Calculated properties

Calculations on VSrAsO6 (P312) with r²SCAN yield an average volume per atom of 12.7 Å³ per atom. With SevenNet-l3i5 (machine-learned potential), we obtain for Ir2Ru4Mn3Hf3 (P4/mmm) an average volume per atom of 15.8 Å³ per atom. Experimentally, unstrained SnPt3 (Pm-3m) has a volume of 16.00 Å³/atom (diffraction). With GGA-PBEsol, we obtain for Cu3Au-type SnPt3 ([111] axis strained uniaxially by -2%) an average volume per atom of 16.0 Å³ per atom. With optB88-vdW, we obtain for PtSr2Ge (R3m) an average volume per atom of 33.6 Å³ per atom. With HSE06+D3(BJ), we obtain for TaPd3TeSe7 (Pm) ([001] axis strained uniaxially by +1.2%) an average volume per atom of 20.4 Å³ per atom. Calculations on Au2SiSe3 (Cmc21) with GGA-PBEsol yield an average volume per atom of 25.3 Å³ per atom. Experiment gives Sr3SiO (Pnma) a volume of 25.54 Å³/atom (diffraction). With HSE, we obtain for Sr3SiO (Imma) an average volume per atom of 25.6 Å³ per atom. With rVV10, we obtain for Ca2CdZnO2S2 (P3m1) an average volume per atom of 18.8 Å³ per atom.